{"compound": "Cu4 Y3 Zn2", "space_group": "C2/m, no. 12", "method": "r²SCAN", "volume [Å³ per atom]": 19}
{"compound": "B2 iron monosilicide", "method": "GGA-PBEsol", "volume [Å³ per atom]": 10}
{"compound": "As2 Hf1 Ti2 Zr1", "space_group": "Cmcm, no. 63", "method": "PET-MAD-S 1.6 (machine-learned potential)", "volume [Å³ per atom]": 17}
{"compound": "Mo2Pd3", "space_group": "I4/mmm", "method": "r²SCAN", "volume [Å³ per atom]": 15}
{"compound": "A15 Mo3Pt", "space_group": "Pm-3n", "method": "GAM", "volume [Å³ per atom]": 16, "measured": "volume 15.50 Å³/atom (diffraction)"}
{"compound": "Cd1 In1 Li1 Se3", "space_group": "Cm, no. 8", "method": "HSE", "volume [Å³ per atom]": 27}
{"compound": "Ag2 Cd1 S1 Si1 Te3", "space_group": "P1, no. 1", "method": "GGA-PBEsol", "volume [Å³ per atom]": 28}
{"compound": "Al4 Au1 Co4 Cu1 Ir2 Mn4", "space_group": "I-42m, no. 121", "method": "r²SCAN", "volume [Å³ per atom]": 13}